Calculated properties

K3NaS2O8 (space group P-3m1), +1.2% biaxial strain in the (10-10) plane / PBEsol / lowest optical phonon at the zone centre (negative if imaginary) 39.27 cm⁻¹ / mean electronic relative permittivity 2.352 / long-wavelength refractive index (mean over directions) 1.534; vs lab value: unstrained K3NaS2O8 (P-3m1): refractive index = 1.499 (powder, at 589 nm, along c, grain immersion)
ordered Sn2.5Ge0.5C2 (space group Imm2, orthorhombic) / LDA / energy of formation 0.78 eV/atom
Na2Ti7V2O19 (space group C2/m, monoclinic) / r2SCAN / net moment 0.07 μB/atom
MgZn2O3 (space group P3m1, trigonal), (0001) in-plane biaxial strain of +0.75% / PET-OMat-S (machine-learned potential) / volume 12.4 Å³/atom
NbWCo6 (space group P-6m2, hexagonal), (0001) in-plane biaxial strain of +1.2% / MACE-MPA-0 (machine-learned potential) / energy relative to the unstrained cell 4.986 meV/atom / mean in-plane stress, positive in tension 5.461 GPa
Hf3Ti4N7 (space group R-3m) / AM05 / density of states within about 0.4 eV of the Fermi level 0.373 states/eV per atom
cubic LaAlO3 (space group Pm-3m, cubic), 9 GPa / HSE06 / theoretical smallest direct gap 5.112 eV; vs lab value: LaAlO3 (R-3c) at ambient pressure: band gap = 5.6 eV (single crystal, optical measurement)
ordered Sr0.5Ca1.5ZnAs2 (space group Amm2, orthorhombic) / PET-MAD-S 1.6 (machine-learned potential) / lowest optical phonon at the zone centre (negative if imaginary) 45.54 cm⁻¹